DFT results

1. β-indium monoselenide [P63/mmc], initial symmetry P63/mmc: rVV10 elastic constant C44 7.54 GPa, Poisson's ratio (Hill average) 0.299
2. RbNiO6I [P312]: PET-OMAD-S (machine-learned potential) elastic constant C44 15.23 GPa, Poisson's ratio (Hill average) 0.280, longitudinal speed of sound in a polycrystal 4.635 km/s, transverse speed of sound in a polycrystal 2.561 km/s, elastic Debye temperature 340.7 K
3. BaMoBiO6 [P312]: PET-OMat-S (machine-learned potential) elastic constant C44 25.65 GPa, Poisson's ratio (Hill average) 0.343, longitudinal speed of sound in a polycrystal 4.272 km/s, transverse speed of sound in a polycrystal 2.088 km/s, elastic Debye temperature 269.3 K
4. BaPbRhGe2 [I4mm]: SevenNet-l3i5 (machine-learned potential) elastic constant C44 16.23 GPa, Poisson's ratio (Hill average) 0.377, longitudinal speed of sound in a polycrystal 3.324 km/s, transverse speed of sound in a polycrystal 1.477 km/s, elastic Debye temperature 170.3 K
5. LuOH [F-43m]: DFT (r2SCAN) elastic constant C44 68.63 GPa, Poisson's ratio (Hill average) 0.269, longitudinal speed of sound in a polycrystal 5.210 km/s, transverse speed of sound in a polycrystal 2.928 km/s, elastic Debye temperature 430.6 K
6. Cs2AgCuBr6 [I4/mmm]: PET-MAD-S 1.6+D3(BJ) (machine-learned potential) elastic constant C44 11.78 GPa, Poisson's ratio (Hill average) 0.246, longitudinal speed of sound in a polycrystal 2.759 km/s, transverse speed of sound in a polycrystal 1.601 km/s, elastic Debye temperature 168.8 K
7. FeCo2Pb [Fm-3m]: hybrid DFT (HSE06) elastic constant C44 63.44 GPa, largest spin moment on one atom 3.361 μB, Poisson's ratio (Hill average) 0.282, longitudinal speed of sound in a polycrystal 4.013 km/s, transverse speed of sound in a polycrystal 2.212 km/s, elastic Debye temperature 301.5 K
8. BaZrO3 (BZO) [R-3]: DFT-PBEsol elastic constant C44 37.24 GPa, Poisson's ratio (Hill average) 0.327, longitudinal speed of sound in a polycrystal 5.325 km/s, transverse speed of sound in a polycrystal 2.702 km/s, elastic Debye temperature 357.0 K [experiment: BaZrO3 (Pm-3m): Poisson's ratio 0.31, Debye temperature 544 K (from elastic constants, ultrasonic pulse echo)]
9. Pb3Ge12Si [R3m]: PET-MAD-S 1.6 (machine-learned potential) elastic constant C44 25.02 GPa, Poisson's ratio (Hill average) 0.279, longitudinal speed of sound in a polycrystal 3.884 km/s, transverse speed of sound in a polycrystal 2.152 km/s, elastic Debye temperature 240.1 K
10. Sr3RuO6 [R-3]: SevenNet-l3i5 (machine-learned potential) elastic constant C44 24.45 GPa, Poisson's ratio (Hill average) 0.351, longitudinal speed of sound in a polycrystal 5.242 km/s, transverse speed of sound in a polycrystal 2.509 km/s, elastic Debye temperature 331.5 K
11. Mo7Mn [P4/mmm]: PET-OMat-S (machine-learned potential) elastic constant C44 88.23 GPa, Poisson's ratio (Hill average) 0.302, longitudinal speed of sound in a polycrystal 5.983 km/s, transverse speed of sound in a polycrystal 3.187 km/s, elastic Debye temperature 427.8 K
12. HfCr3CN3 [P4/mmm]: PET-OMat-S (machine-learned potential) elastic constant C44 99.35 GPa, Poisson's ratio (Hill average) 0.270, longitudinal speed of sound in a polycrystal 6.802 km/s, transverse speed of sound in a polycrystal 3.820 km/s, elastic Debye temperature 588.7 K
13. Ga2NiCo3 [P-3m1]: PET-OMat-S (machine-learned potential) elastic constant C44 58.89 GPa, Poisson's ratio (Hill average) 0.345, longitudinal speed of sound in a polycrystal 5.426 km/s, transverse speed of sound in a polycrystal 2.636 km/s, elastic Debye temperature 389.8 K
14. ZnRu4Sc3 [R-3m]: PET-OMat-S (machine-learned potential) elastic constant C44 49.29 GPa, Poisson's ratio (Hill average) 0.337, longitudinal speed of sound in a polycrystal 5.221 km/s, transverse speed of sound in a polycrystal 2.589 km/s, elastic Debye temperature 344.7 K
15. CoIr2Pd2 [I4/mmm]: MACE-MPA-0 (machine-learned potential) elastic constant C44 130.9 GPa, Poisson's ratio (Hill average) 0.309, longitudinal speed of sound in a polycrystal 5.025 km/s, transverse speed of sound in a polycrystal 2.644 km/s, elastic Debye temperature 364.4 K
16. Pd4La2Si4ON [P4/mmm]: MACE-MPA-0 (machine-learned potential) elastic constant C44 47.23 GPa, Poisson's ratio (Hill average) 0.377, longitudinal speed of sound in a polycrystal 5.014 km/s, transverse speed of sound in a polycrystal 2.228 km/s, elastic Debye temperature 295.2 K
17. InCuIrZr [F-43m]: optPBE-vdW elastic constant C44 62.48 GPa, Poisson's ratio (Hill average) 0.387, longitudinal speed of sound in a polycrystal 4.234 km/s, transverse speed of sound in a polycrystal 1.819 km/s, elastic Debye temperature 235.9 K
18. H4Pb2CuO4Br2 [P4mm]: SevenNet-l3i5 (machine-learned potential) elastic constant C44 5.87 GPa, Poisson's ratio (Hill average) 0.323, longitudinal speed of sound in a polycrystal 2.776 km/s, transverse speed of sound in a polycrystal 1.419 km/s, elastic Debye temperature 185.6 K
19. Pd3Ir4V [I4/mmm]: PET-OMat-S (machine-learned potential) elastic constant C44 149.0 GPa, Poisson's ratio (Hill average) 0.288, longitudinal speed of sound in a polycrystal 5.045 km/s, transverse speed of sound in a polycrystal 2.754 km/s, elastic Debye temperature 374.8 K
20. V3Ta2N5 [P-6m2]: SevenNet-l3i5 (machine-learned potential) elastic constant C44 10.08 GPa, Poisson's ratio (Hill average) 0.416
21. BaZnGe2O6 [R-3], on the lattice of SrZnGe2O6: rigid-ion Morse (force field) elastic constant C44 24.02 GPa, Poisson's ratio (Hill average) 0.316, longitudinal speed of sound in a polycrystal 5.934 km/s, transverse speed of sound in a polycrystal 3.079 km/s, elastic Debye temperature 431.0 K
22. InFe4Hf3 [R-3m]: MACE-MPA-0 (machine-learned potential) elastic constant C44 74.89 GPa, Poisson's ratio (Hill average) 0.268, longitudinal speed of sound in a polycrystal 4.517 km/s, transverse speed of sound in a polycrystal 2.545 km/s, elastic Debye temperature 338.7 K
23. InCuIrTi [F-43m]: DFT-PBEsol elastic constant C44 68.95 GPa, Poisson's ratio (Hill average) 0.414
24. LiCaSeF [P4/nmm]: PET-MAD-S 1.6 (machine-learned potential) elastic constant C44 30.18 GPa, Poisson's ratio (Hill average) 0.257, longitudinal speed of sound in a polycrystal 5.092 km/s, transverse speed of sound in a polycrystal 2.911 km/s, elastic Debye temperature 373.5 K